Calculated properties

compound & space group & functional & result & measured \\
\hline
CuMoF$_6$ & I4/mmm & r2SCAN+U & theoretical minimum direct band gap 1.16 eV & - \\
GaAl3As4 & P-43m & GW (G₀W₀@r2SCAN) & theoretical minimum direct band gap 2.37 eV; quasiparticle residue at the top of the valence band 0.78; quasiparticle weight at the conduction band minimum 0.79; theoretical E$_g$ (with SOC) 2.08 eV; theoretical smallest direct gap including spin–orbit coupling (SOC) 2.27 eV & Ga0.25Al0.75As (alloy, F-43m): smallest direct gap 2.42 eV (300 K, Schottky barrier photoresponse), band gap 2.0 eV (300 K, indirect, Schottky barrier photoresponse) \\
C7H5O2Cl & P21 & hybrid DFT (HSE06) & theoretical minimum direct band gap 3.46 eV; theoretical E$_g$ (with SOC) 3.45 eV & - \\
TlCuSc2S4 & Cmcm & hybrid DFT (HSE06) & theoretical minimum direct band gap 1.53 eV; theoretical E$_g$ (with SOC) 1.26 eV; theoretical smallest direct gap including spin–orbit coupling (SOC) 1.52 eV & - \\
AuSbCl$_6$ & P$\bar{1}$ & hybrid DFT (HSE06) & theoretical minimum direct band gap 2.13 eV; theoretical E$_g$ (with SOC) 1.78 eV; theoretical smallest direct gap including spin–orbit coupling (SOC) 2.03 eV & - \\
AlSO2Cl3 & P-1 & hybrid DFT (HSE06) & theoretical minimum direct band gap 5.44 eV; theoretical E$_g$ (with SOC) 5.39 eV & - \\
monoclinic potassium hexacyanoferrate(III) & P2$_1$/c & hybrid DFT (HSE06) & theoretical minimum direct band gap 3.12 eV & - \\
Ba$_2$TaAs$_3$ & Cmce & hybrid DFT (HSE06) & theoretical minimum direct band gap 0.68 eV; theoretical E$_g$ (with SOC) 0.57 eV; theoretical smallest direct gap including spin–orbit coupling (SOC) 0.68 eV & - \\
C14H20CuN10O8 & P-1 & hybrid DFT (HSE06) & theoretical minimum direct band gap 4.20 eV & - \\
LuAlCO & P6$_3$mc & hybrid DFT (HSE06) & theoretical minimum direct band gap 3.37 eV; theoretical E$_g$ (with SOC) 2.28 eV & - \\
perovskite lutetium manganite & - & hybrid DFT (HSE06) & theoretical minimum direct band gap 1.96 eV & LuMnO3 (P63cm): smallest direct gap 1.5 eV (film, direct Tauc plot) \\
cobalt(II) hydroxide & C2/m & hybrid DFT (HSE06) & theoretical minimum direct band gap 4.11 eV & - \\
PbCrO(BO$_3$) & Pnma & r2SCAN+U & theoretical minimum direct band gap 2.64 eV; theoretical E$_g$ (with SOC) 2.27 eV & - \\
KYSe2 & R-3m & hybrid DFT (HSE06) & theoretical minimum direct band gap 3.67 eV; theoretical E$_g$ (with SOC) 2.62 eV; theoretical smallest direct gap including spin–orbit coupling (SOC) 3.57 eV & - \\
PbGe2O6 & P-31m & hybrid DFT (HSE06) & theoretical minimum direct band gap 1.74 eV; theoretical E$_g$ (with SOC) 1.68 eV; theoretical smallest direct gap including spin–orbit coupling (SOC) 1.77 eV & - \\
NiPdGaF$_6$ & C2/c & hybrid DFT (HSE06) & theoretical minimum direct band gap 2.97 eV & - \\